DFT results

Formula & Space group & Case & Theory & Calculated band gap [eV] & expt. \\
\hline
CdMg₄S₄Se & I4̄m2, No. 119 & - & WC & 2.41 & - \\
Sc₃InN₄ & P4/mmm, No. 123 & +1.5% uniaxial strain along [001], other dimensions held & hybrid DFT (HSE06) & 1.41 & - \\
Tl₃TeBr & C2/m, No. 12 & -1.5% biaxial strain in the (100) plane & hybrid DFT (HSE06) & 0.96 & - \\
BaMg₄GeSi₂ & P4/mmm, No. 123 & - & HISS+SOC & 0.00 & - \\
W2Al3 & P4/m & - & hybrid DFT (HSE06) & 0.00 & - \\
CdZnSeTe & Pmm2, No. 25 & - & hybrid DFT (HSE06) & 1.45 & - \\
TiAuAl & P6₃/mmc, No. 194 & - & DFT (LDA) & 0.00 & - \\
NiCu4In & P6/mmm & - & DFT (r2SCAN) & 0.00 & - \\
Pb₂Ti₃O₈ & C2/m, No. 12 & +1% biaxial strain in the (010) plane & SCAN0 & 3.98 & - \\
PbHg₄Se₂Te₃ & I4̄m2, No. 119 & - & HISS & 0.72 & - \\
Zn₃STeSe & Cc, No. 9 & - & optB86b-vdW & 1.23 & - \\
LiTlCl₂ & Cmcm, No. 63 & +1.5% biaxial strain in the (010) plane & hybrid DFT (HSE06) & 4.31 & - \\
Zn₆Se₅O & P31m, No. 157 & - & mBJ & 2.08 & - \\
Cu2Sb-type MnAlGe & P4/nmm & -1% uniaxial strain along [001] & DFT (r2SCAN) & 0.00 & unstrained MnAlGe (P4/nmm): band gap = 0 eV (metallic, no gap) \\
Na₂Al₂S₃Te & C2, No. 5 & - & DD-PBE0 & 4.63 & - \\
Al2BP2As & I-4m2 & +2% uniaxial strain along [100] & r2SCAN+D3(BJ) & 0.88 & - \\
In₃Ga₃AlP₇ & R3m, No. 160 & - & r2SCAN+D3(BJ)-ATM & 1.30 & - \\
ScTi2N & Cmmm & - & DFT (LDA) & 0.00 & - \\
K₂AlTlI₆ & R3, No. 146 & on the lattice of K2ScTlI6 & DFT (PBEsol) & 1.83 & - \\
PbSTe & P6₃mc, No. 186 & on the lattice of SnSTe & hybrid DFT (HSE06) & 0.00 & - \\
ZnTe & - & +3% shear strain between [110] and [001] & RS-DDH & 2.02 & unstrained ZnTe (F-43m): band gap = 2.39 eV (2 K) \\
orthorhombic NiGe & - & +1.6% biaxial strain in the (010) plane & hybrid DFT (HSE06) & 0.00 & - \\
BaO₂ & C2/m, No. 12 & on the lattice of SrO2 & hybrid DFT (HSE06) & 3.54 & - \\
Ta₆NiPt₃ & Amm2, No. 38 & -1.5% biaxial strain in the (100) plane & DFT (PBEsol) & 0.00 & - \\